Calculated properties

- PbMgYTaO6 (F-43m): AM05 (remark: doubtful: it includes the strain energy of another functional's geometry) formation energy -2.57 eV/atom
- Fe2PdB2 (P4/mbm): DFT (PBEsol) density 8.543 g/cm³, mean distance to the nearest neighbour 2.035 Å, lattice constant a 5.608 Å, lattice constant c 2.964 Å, mean distance from the Pd site to its 4 nearest neighbours 2.257 Å
- Sr2MgAl3 (Cm, monoclinic): r2SCAN meta-GGA volume 26.9 Å³/atom; vs experiment: Sr2MgAl3 (P63/mmc): volume 29.69 Å³/atom (293 K, diffraction)
- CsCl-type CoGa, at 10 GPa: DFT-LDA volume 10.7 Å³/atom; vs experiment: CoGa (Pm-3m) at ambient pressure: volume 11.98 Å³/atom (diffraction)
- 2H-GaS, +1.5% uniaxial strain along [11-20], other dimensions held: r²SCAN0 calculated smallest direct gap 3.577 eV; vs experiment: unstrained GaS (P63/mmc): smallest direct gap 2.8 eV (298 K, approximate one-photon absorption edge)
- CaZn7O8 (P3m1, trigonal): MACE-MPA-0+D3(BJ) (machine-learned potential) elastic constant C44 28.96 GPa, Poisson's ratio (Hill average) 0.386, longitudinal speed of sound in a polycrystal 5.694 km/s, transverse speed of sound in a polycrystal 2.458 km/s, elastic Debye temperature 354.2 K
- CaPbTe2 (P4/mmm, tetragonal), on the lattice of CaSnTe2: vdW-DF-cx (remark: doubtful: the differences between the cells may be largely numerical noise or rounding) bulk modulus 45 GPa
- Mg4MnCd3S4Te4 (Cm), +1.5% uniaxial strain along [010]: r2SCAN meta-GGA net magnetic moment 0.31 μB/atom
- C6H14CuN4O12 (P-1, triclinic): r²SCAN+D3(BJ) volume 8.7 Å³/atom; vs experiment: volume 9.05 Å³/atom (148 K, diffraction)
- PbGe9 (I-4m2): optPBE-vdW density of states within about 0.2 eV of the Fermi level 0.081 states/eV per atom
- V4Ru8Ga3Si (Pmmm, orthorhombic): SCAN+rVV10 density of states within about 0.4 eV of the Fermi level 0.470 states/eV per atom
- SrIn2SnO6 (R-3, rhombohedral), -0.5% biaxial strain in the (0001) plane: DFT (PBEsol) (remark: doubtful) hole mass (harmonic mean over directions) 2.112 m_e
- Ru3Ni (P4/mmm, tetragonal): WC density of states within about 0.2 eV of the Fermi level 1.339 states/eV per atom, mean Fermi velocity 3.867 10⁵ m/s
- YInCO (P63mc, hexagonal): DFT (PBEsol) (remark: doubtful) mean electronic relative permittivity 8.361, long-wavelength refractive index (mean over directions) 2.892
- CdB2O4 (I4/m, tetragonal), -3.6% uniaxial strain along [001], other dimensions held: HSE06 hybrid DFT calculated smallest direct gap 5.116 eV, hole mass (harmonic mean over directions) 1.494 m_e, energy relative to the unstrained cell 17.89 meV/atom, uniaxial stress, positive in tension -14.62 GPa
- Gd2AgZn (P4/mmm, tetragonal), -2% biaxial strain in the (001) plane: r2SCAN meta-GGA volume 23.3 Å³/atom